Simulation summary

Mg9Zn2As4Te5 (R-3m) | r²SCAN+rVV10, harmonic | r2SCAN frequency of the lowest optical mode at Γ (negative values denote imaginary frequencies): 25 cm-1 | highest Γ-point phonon frequency without LO-TO splitting (r2SCAN): 312 cm-1 | r2SCAN minimum phonon frequency ω$_{min}$ over cell-doubling modes (< 0 if imaginary): 12 cm-1 | r2SCAN imaginary soft-mode frequency (most negative value, 0 if none): 0 cm-1 | phonon cutoff frequency from r2SCAN: 324 cm-1 | average phonon frequency ⟨ω⟩ calculated with r2SCAN: 156 cm-1
ScHfMo$_3$C$_5$ (Pmn2$_1$) | r2SCAN | formation energy: -0.47 eV/atom
GeTa$_4$Te$_4$ (Pbam) | r²SCAN+rVV10 | formation energy: -0.42 eV/atom
cubic CsK$_2$Sb, (100) surface plane | r²SCAN+rVV10 | VBM depth below vacuum (semi-local functional): 1.77 eV | electron affinity at the semilocal level: 0.01 eV; vs experiment: CsK2Sb (Fm-3m): ionisation energy 2.1 eV (film); CsK2Sb (cubic, Fm-3m): electron affinity 1.1 eV (p-type photocathode)
Zn$_7$GeF$_{16}$ (C2) | r2SCAN | volume: 11.8 Å3/atom
HgCd$_2$Se$_2$S (Cmc2$_1$) | r²SCAN+rVV10 | density: 6.21 g/cm3 | energy above the convex hull of competing phases: 29 meV/atom | cohesive energy per atom: 2.54 eV/atom
In$_2$O$_3$ (P$\bar{3}$) | HSE06 | theoretical band gap: 2.39 eV; vs experiment: In2O3 (cubic, Ia-3): band gap 2.8 eV
Sc$_4$SnO (C2/c), (100) surface plane | r2SCAN | E$_{surf}$: 1.13 J/m^2
NaAgZnGeO$_4$ (I$\bar{4}$) | r2SCAN | theoretical band gap: 1.26 eV
CsCdAs (P4/nmm) | r²SCAN+rVV10 | bulk modulus: 26 GPa
HfTa$_2$Fe$_2$CuInSb$_2$ (Imm2) | r2SCAN | volume: 18.0 Å3/atom
CsLiWO$_4$ (Cc) | HSE06 | theoretical band gap: 6.27 eV